DFT results

crystal & space group & system & functional & remark & result & experiment \\
\hline
isolated neutral Na–Ir atom pair & - & lowest-lying state found, unrestricted orbitals & scalar-relativistic r2SCAN & - & ⟨S²⟩ value at R = 1.2 Å 0.00; ⟨S²⟩ value at R = 1.3 Å 0.00; ⟨S²⟩ value at R = 1.4 Å 0.00; ⟨S²⟩ value at R = 1.5 Å 0.00; ⟨S²⟩ value at R = 1.6 Å 2.02; ⟨S²⟩ value at R = 1.8 Å 2.02 & - \\
freestanding anatase-phase (I41/amd) TiO$_{2}$ nanosheet with (100) faces and 9 cation layers & - & clean surface & r2SCAN+rVV10 & not checked against measurements & average bond length in cation layer 1 from the surface (averaged over both surfaces) 1.881 Å; average bond length in cation layer 2 from the surface (averaged over both surfaces) 1.951 Å; average bond length in cation layer 3 from the surface (averaged over both surfaces) 1.937 Å; average bond length in cation layer 4 from the surface (averaged over both surfaces) 1.950 Å; average bond length in cation layer 5 from the surface (averaged over both surfaces) 1.941 Å & - \\
gas-phase reaction Ga(tBu)3 → GaH(tBu)2 + Me2C=CH2 & - & - & PBE0-D3(BJ) & - & transition-state imaginary wavenumber (magnitude) 793 cm⁻¹; breaking C-H bond length in the transition state 1.683 Å; breaking Ga-C bond length in the transition state 2.215 Å; forming Ga-H bond length in the transition state 1.673 Å & - \\
low-cristobalite SiO$_{2}$(101) (single-silanol coverage: 4.9 nm⁻²) & - & band of the Mo-O stretch of OH bonded to Mo (one mode per cell) at the reacting site after the step O-MoCl4* + H2O + H2O → O-MoCl3(OH)* + HCl + H2O (earlier: MoCl5 binds at O-H and loses Cl as HCl), 1.6 nm² supercell & rev-vdW-DF2 & the product may have lower forms & mean length of the bonds involved in the stretch 1.879 Å & - \\
zinc-blende SiGe & - & substitutional Y on the Si site, ordered alloy, total magnetic moment 0 μB for q = +1 and 1 μB for q = 0 & HISS & such values missed their lab check & vertical emission energy for radiative capture of an electron by the defect in charge state +1 1.01 eV; vertical photoionization energy for hole emission from charge state +1 0.34 eV & - \\
the gas-phase dissociative ionization e⁻ + Ir(PF3)4 → Ir(PF3)3⁺ + PF3 + 2 e⁻ & - & - & PBE0-D3(BJ)//ωB97X-D3(BJ) & not checked against measurements & thermodynamic energy threshold E$_{thr}$ at 0 K 9.35 eV & - \\
Ni3Sb & Pmmn & with the a axis shorter than b & r2SCAN + Boltzmann transport & this method missed its lab check & ρ$_{ph}$ along the a axis at 373 K 11.4 μΩ cm; ρ$_{b}$(373 K), phonon-limited 19.3 μΩ cm; phonon-limited electrical resistivity along c at 373 K 14.8 μΩ cm; direction-averaged phonon-limited resistivity at 373 K 14.5 μΩ cm & - \\
ionizing collision of an electron with a free TaOCl$_{3}$ molecule producing TaOCl$_{2}$ + Cl⁺ + 2e & - & - & PBE0-D3(BJ)//ωB97X-D3(BJ) & not checked against measurements & thermodynamic energy threshold E$_{thr}$ at 0 K 17.82 eV & - \\
gaseous AlMe(OH)2 & - & - & PBE0-D3(BJ) & - & Al-C bond length (central atom to ligand) 1.938 Å; Al-O bond length (central atom to ligand) 1.694 Å; q$_{IAO}$ of the central Al 1.40 e; Bader charge of the central Al atom 2.44 e & - \\
reaction Sc(Me-amd)2* → Sc(Me-amd)* + Me-amd* on Al/Sc-terminated Al3Sc(111) & - & Me-amd: N,N'-dimethylacetamidinate & harmonic transition-state theory on rev-vdW-DF2 & this method missed its lab check on barriers & log10 k$_{f}$(200 °C) in s⁻¹ 0.4; log10 k$_{f}$(300 °C) in s⁻¹ 2.4; log10 k$_{f}$(400 °C) in s⁻¹ 3.8; log10(k$_{rev}$/s⁻¹) at 300 °C, per site at unit coverages 8.2 & - \\
V$_{3}$B$_{4}$ & No. 71 & - & DFT (PBEsol) & - & cell parameter a 2.9593 Å; b lattice parameter 3.0051 Å; c 13.1191 Å & a = 2.986, b = 3.03, c = 13.18 Å (diffraction, on the paper's own axes) \\
*SiClI$_{2}$ → *SiI$_{2}$ + *Cl on the Co/Si-terminated CoSi$_{2}$(110) facet & - & - & optB88-vdW//rev-vdW-DF2 & the same calculation in rev-vdW-DF2 missed its lab check & activation barrier relative to the adsorbed reactant 0.38 eV & - \\